Calculated properties

Q: What does DFT (r2SCAN) give for PrGaO3 (space group Pnma)?
A: The atomic volume is 12 A^3/atom.

Q: What does r2SCAN+U give for K2FeF5 (space group C2/m, No. 12)?
A: The average atomic basin volume of potassium from Bader analysis is 18.5 Å^3, the average atomic basin volume of iron from Bader analysis is 7.2 Å^3 and the average atomic basin volume of fluorine from Bader analysis is 14.9 Å^3.

Q: What does DFT (r2SCAN) give for WCoRu2 (space group P4/mmm, No. 123)?
A: The plasma energy ħω_p is 5.04 eV, the rms electron group velocity at EF is 4.10 ×10⁵ m/s, the ρλ is 8.66 ×10⁻¹⁶ Ω m², the minimum plasma frequency is 4.80 eV, the ħω_p (max) is 5.48 eV and the resistivity–mean free path product along the best axis is 7.52 ×10⁻¹⁶ Ω m².

Q: What does DFT (r2SCAN) give for NaRhF5 (space group C2/c)?
A: The mh* along c is 3.2 m_0.

Task: estimate the DFT (r2SCAN) result for UO2Cl2 (space group Pnma, No. 62).
Answer: energy separation ΔE to the next valence band 0.06 eV

Task: estimate the r2SCAN+rVV10 shifted to the HSE06 gap result for C16H22F4I2N2 (space group P-1, No. 2).
Answer: n(589 nm) at 45° from the a axis 1.62, refractive index at 589 nm for light polarized at 47° to b 1.74 and n(589 nm) at 49° from the a axis 2.02

Task: estimate the DFT (r2SCAN) result for K2NaIrO4 (space group I-4, No. 82).
Answer: electron effective mass m* 1.40 m_0

Task: estimate the DFT (r2SCAN) result for La5Sn3O (space group I4/mcm, No. 140).
Answer: second-order elastic constant C11 89.4 GPa, second-order elastic constant C12 17.8 GPa, second-order elastic constant C13 37.1 GPa, second-order elastic constant C33 80.8 GPa, second-order elastic constant C44 37.8 GPa and second-order elastic constant C66 27.9 GPa

Task: estimate the r2SCAN+rVV10 result for NdBr3 (space group Cmcm, No. 63).
Answer: shear modulus μ 15.2 GPa, E 38.2 GPa, Poisson's ratio σ 0.26, calculated density 5.35 g/cc, hydrostatic bulk modulus 21.9 GPa and elastic anisotropy index Aᵁ 1.8
In experiments on it, the density is 5.35 g/cm³ (PuBr3 type).

Q: What does DFT (r2SCAN) give for Ba2SrGe2 (space group Immm)?
A: The average atomic basin volume of barium from Bader analysis is 32.3 Å^3, the average atomic basin volume of strontium from Bader analysis is 24.8 Å^3 and the average atomic basin volume of germanium from Bader analysis is 43.9 Å^3.

Q: What does DFT (r2SCAN) give for ZrTi2Ta (space group P4/mmm)?
A: The Ti spin moment magnitude (with SOC) is 1.13 μB.

Task: estimate the r2SCAN+rVV10 shifted to the HSE06 gap result for C18H12Br2O2 (space group P2_1, No. 4).
Answer: direct absorption onset at α = 1 μm⁻¹ 2.85 eV, calculated excess of the optical onset over the energy gap 0.28 eV, direct absorption onset at α = 10 μm⁻¹ 2.88 eV, α_dir(589 nm) 0.00 per μm and ideal solar conversion efficiency of a 0.5 micron thick PV cell without phonon-assisted absorption 5.6 %

Task: estimate the DFT (r2SCAN) result for Ti3IrSe6 (space group R-3, No. 148).
Answer: atomic volume 20 A^3/atom

Q: What does DFT (r2SCAN) give for Ba2YTaO6 (space group Fm-3m)?
A: The shear modulus μ is 87.6 GPa, the E is 220 GPa, the Poisson's ratio σ is 0.26, the calculated density is 7.03 g/cc, the hydrostatic bulk modulus is 151 GPa and the elastic anisotropy index Aᵁ is 0.23.
When it is measured, the bulk modulus is 157 GPa (powder, synchrotron X-ray diffraction in a diamond anvil cell).

Task: estimate the DFT (r2SCAN) result for CsCl-type ZrCo (remark: metallic, and in good metals electrons carry most of the heat).
Answer: Pugh ratio (K/G) 1.97, longitudinal wave speed cL 5.44 km/s, sound velocity vT (shear mode) 2.99 km/s, mean sound speed 3.34 km/s, Debye temp. 390 K and κph,min 0.98 W/(m K)
When it is measured, the Debye temperature is 347 K (polycrystal, from elastic constants, from ultrasonic elastic moduli at 3 K).

Task: estimate the r2SCAN+rVV10 result for Na3Sc3TiTe8 (space group R-3m, No. 166).
Answer: Sc 3d electron count per atom (filled states) 1.7, Ti 3d electron count per atom (filled states) 2.6, centroid of the occupied Ti 3d PDOS (E_VBM = 0) -2.52 eV, Te 5s electron count per atom (filled states) 1.8, centroid of the occupied Te 5s PDOS (E_VBM = 0) -10.92 eV and Te 5p electron count per atom (filled states) 4.8